DFT results

Crystal & Symmetry & Theory & Result & lab value \\
\hline
Pd$_{5}$BiTe (palladium bismuth telluride) & P4/mmm, no. 123 & r²SCAN & N(E$_{F}$) 0.64 per eV per atom & - \\
RbNp(SO$_{4}$)$_{2}$ & P2$_{1}$/c, no. 14 & r2SCAN shifted to the HSE06 gap & photon energy at which the direct absorption coefficient reaches 1 μm⁻¹ 4.25 eV; theoretical absorption threshold measured from the band-gap energy 0.17 eV; photon energy at which the direct absorption coefficient reaches 10 μm⁻¹ 6.15 eV; direct optical absorption coefficient α at λ = 589 nm 0.00 per μm; ideal PCE at 0.5 μm absorber thickness (direct transitions only) 0.0 % & - \\
Co$_{2}$PdPt intermetallic & P4/nmm, no. 129 & r²SCAN & atomic volume 13.2 Å3/atom & - \\
Ba2PtAu6Bi & C2/m & r²SCAN & orbital-resolved DOS at E$_{F}$ for Ba 5d (eV⁻¹ per Ba atom) 0.32; orbital-resolved DOS at E$_{F}$ for Pt 5d (eV⁻¹ per Pt atom) 0.33; orbital-resolved DOS at E$_{F}$ for Au 5d (eV⁻¹ per Au atom) 0.075; orbital-resolved DOS at E$_{F}$ for Bi 6s (eV⁻¹ per Bi atom) 0.022; orbital-resolved DOS at E$_{F}$ for Bi 6p (eV⁻¹ per Bi atom) 0.41 & - \\
ScCrCl$_{6}$ (scandium chromium chloride) & C2, no. 5 & HSE06 & maximum absolute local magnetic moment on Cr (atomic-sphere integration) 2.76 μ_B & - \\
SrCa$_{2}$MgAg$_{4}$ intermetallic & R$\bar{3}$m, no. 166 & r²SCAN & imaginary part of the dielectric constant due to interband transitions at 3 eV 2.7; imaginary part of the dielectric constant due to interband transitions at 5 eV 3.2 & - \\
CsLaTeS & R3m, no. 160 & r2SCAN+rVV10 & effective mass of electrons 0.59 m₀ & - \\
InSb3Se6 & P21/m & HSE06 & theoretical minimum vertical gap between the valence and conduction bands 0.64 eV; theoretical band gap including spin-orbit coupling 0.60 eV; theoretical min. direct gap (incl. SOC) 0.60 eV & - \\
Hf3Zr7Ga3Sb3 & P-62m & r²SCAN & absorptive part ε$_{2}$ of the interband dielectric function averaged from 800 to 2500 nm 30 & - \\
CaMgIn$_{2}$ intermetallic & Pnma, no. 62 & r²SCAN & colour parameter L* 87; a* -1; CIELAB b* (+ yellow, − blue) 1; C* (CIELAB color) 1 & - \\
BaCaAu$_{2}$Sb$_{2}$ (barium calcium gold antimonide) & P$\bar{3}$m1, no. 164 & r2SCAN+rVV10 & compression modulus 57 GPa & - \\
Ba$_{2}$Ag$_{2}$ZnO$_{2}$Se$_{2}$ & Cmce, no. 64 & r²SCAN & electric field gradient V$_{zz}$ at Zn -17.7 ×10²¹ V/m²; asymmetry parameter η of the Zn EFG tensor 0.39; unsigned quadrupole coupling constant (QCC) of Zn 52.3 MHz; max. NQR freq. (Zn) 15.3 MHz; electric field gradient V$_{zz}$ at O 7.26 ×10²¹ V/m²; asymmetry parameter η of the O EFG tensor 0.30 & - \\
Y$_{2}$Pt$_{4}$ZnSn$_{3}$ intermetallic & P$\bar{4}$m2, no. 115 & r²SCAN & per-atom electron population of the occupied Y(4d) states 2.0; barycentre of the filled part of the Y 4d band referenced to the Fermi energy -2.44 eV; per-atom electron population of the occupied Pt(5d) states 9.1; barycentre of the filled part of the Pt 5d band referenced to the Fermi energy -3.63 eV; per-atom electron population of the occupied Zn(3d) states 10; barycentre of the filled part of the Zn 3d band referenced to the Fermi energy -7.30 eV & - \\
RhS$_{4}$ (rhodium sulfide) & P2$_{1}$/c, no. 14 & r2SCAN+rVV10 & stiffness coefficient c$_{11}$ 41.6 GPa; stiffness coefficient c$_{12}$ 19.0 GPa; stiffness coefficient c$_{13}$ 12.5 GPa; stiffness coefficient c$_{22}$ 114 GPa; stiffness coefficient c$_{23}$ 29.3 GPa; stiffness coefficient c$_{33}$ 127 GPa & - \\
YBi$_{2}$O$_{4}$At & P4/mmm, no. 123 & r²SCAN & electric field gradient V$_{zz}$ at O 6.61 ×10²¹ V/m²; asymmetry parameter η of the O EFG tensor 0.77; unsigned quadrupole coupling constant (QCC) of O 4.09 MHz; max. NQR freq. (O) 1.12 MHz; electric field gradient V$_{zz}$ at At 34.9 ×10²¹ V/m²; asymmetry parameter η of the At EFG tensor 0.00 & - \\
ordered Sn$_{0.75}$Ge$_{0.25}$S & Pm, no. 6 & r2SCAN+rVV10 shifted to the HSE06 gap & theoretical absorption threshold measured from the band-gap energy 0.55 eV; photon energy at which the direct absorption coefficient reaches 10 μm⁻¹ 2.16 eV; direct optical absorption coefficient α at λ = 589 nm 8.1 per μm; ideal PCE at 0.5 μm absorber thickness (direct transitions only) 17.6 % & - \\
Li$_{6}$H$_{4}$O & Cmcm, no. 63 & r2SCAN shifted to the HSE06 gap & static refractive index n(0) 1.80; high-frequency dielectric constant 3.24; refractive index at a wavelength of 589 nm 1.85; long-wavelength refractive-index anisotropy 0.021; birefringence (λ = 589 nm) 0.022; Abbe no. 23 & - \\
Sr$_{3}$PtP$_{4}$ (strontium platinum phosphide) & Immm, no. 71 & HSE06 & theoretical band gap including spin-orbit coupling 0.00 eV & - \\
Li3AmP2 & P-3m1 & r²SCAN & electric field gradient V$_{zz}$ at P 1.03 ×10²¹ V/m²; asymmetry parameter η of the P EFG tensor 0.00 & - \\
ZrPdPtAl & F-43m & r²SCAN & per-atom electron population of the occupied Al(3p) states 2.4; barycentre of the filled part of the Al 3p band referenced to the Fermi energy -3.60 eV & - \\
Ba$_{2}$PtZn$_{6}$ intermetallic & P$\bar{3}$m1, no. 164 & r²SCAN & plasma frequency ω$_{p}$ 4.16 eV; v$_{F}$,rms 5.22 ×10⁵ m/s; ρλ 16.2 ×10⁻¹⁶ Ω m²; ω$_{p}$,min 4.04 eV; maximum Drude plasma frequency 4.41 eV; ρλ product along the best axis 13.9 ×10⁻¹⁶ Ω m² & - \\
Zr$_{8}$N$_{7}$ (zirconium nitride) & C2/m, no. 12 & r²SCAN & reflectance at a wavelength of 450 nm 61 %; reflectance at a wavelength of 550 nm 71 %; reflectance at a wavelength of 633 nm 73 %; reflectance at a wavelength of 650 nm 74 % & - \\
Ca$_{4}$MgIn intermetallic & C2/m, no. 12 & r²SCAN & minimum calcium–indium bond distance d$_{min}$ 3.31 Å; minimum calcium–magnesium bond distance d$_{min}$ 3.37 Å & - \\
BaAl2O4 & Pnma & r²SCAN & atomic volume 11.8 Å3/atom & BaAl2O4 (P6322): volume 14.82 Å³/atom (diffraction) \\